Calculated properties

monoclinic PtHf2Se3STe2 in Cm, monoclinic / r2SCAN+D3(BJ) / volume 25.3 Å³/atom
rhombohedral In4CdSb4Se in R3m, rhombohedral / SevenNet-l3i5 (machine-learned potential) / volume 35.5 Å³/atom
rhombohedral Al4Co2Rh in R-3m, rhombohedral / SevenNet-l3i5 (machine-learned potential) / volume 13.8 Å³/atom
monoclinic Al4NPAs2 in Pm, monoclinic / GFN1-xTB (tight binding) / volume 18.9 Å³/atom
BaMg2AgAu in I4mm / vdW-DF / volume 27.6 Å³/atom
hexagonal diamond Si in P6_3/mmc, hexagonal, -1% [0001] uniaxial strain / HSE12 / volume 19.8 Å³/atom [observed: unstrained Si (Fd-3m): volume = 20.02 Å³/atom (diffraction)]
tetragonal Si4C3Ge in I-42m, tetragonal, +1.6% [001] uniaxial strain / LDA / volume 12.4 Å³/atom
tetragonal AgZrHf in P4/nmm, tetragonal / BLYP / volume 21.8 Å³/atom
LaRu2SiAs in I4mm / PET-OMAD-S (machine-learned potential) / volume 17.8 Å³/atom
rhombohedral SnPb6Se7 in R-3m, rhombohedral / GFN1-xTB (tight binding) / volume 25.4 Å³/atom
TaS2 in R-3m, -2.4% biaxial strain in the (0001) plane / LDA / volume 17.8 Å³/atom [observed: unstrained TaS2 (Fmm2): volume = 35.06 Å³/atom (diffraction)]
MgCd3Te4 in P-43m / PET-MAD-S 1.6 (machine-learned potential) / volume 34.8 Å³/atom
Rb2PdOSe in Imm2 / LDA / volume 22.3 Å³/atom
tetragonal PbZnCu2Te4 in I-42m, tetragonal / PET-OMat-S (machine-learned potential) / volume 30.2 Å³/atom
tetragonal Pd4RuTi3 in P4/mmm, tetragonal / MACE-MPA-0 (machine-learned potential) / volume 15.4 Å³/atom
trigonal Sn2ZrSe6 in P-3m1, trigonal / r2SCAN+D3(BJ) / volume 26.0 Å³/atom
tetragonal ZnMgSSe in P-4m2, tetragonal / r2SCAN / volume 22.7 Å³/atom
cubic IrNbTaTi in F-43m, cubic, under biaxial strain of -1% in the (001) plane / MS1 / volume 15.8 Å³/atom
monoclinic TaSrP2O8 in C2/m, monoclinic, under biaxial strain of +2% in the (001) plane / HSE06 / volume 14.0 Å³/atom
MgHfAu4Zn2 in P4/mmm / LDA / volume 16.3 Å³/atom
tetragonal ZnCu2Sc3 in P4/mmm, tetragonal / PET-OMat-S (machine-learned potential) / volume 17.7 Å³/atom
orthorhombic CuNiLaCa in Amm2, orthorhombic / r2SCAN / volume 23.2 Å³/atom
BAl2InN3P in Amm2 / AM05 / volume 12.4 Å³/atom
orthorhombic Zr4Ti3HfN2 in Fmmm, orthorhombic / HSE03 / volume 16.8 Å³/atom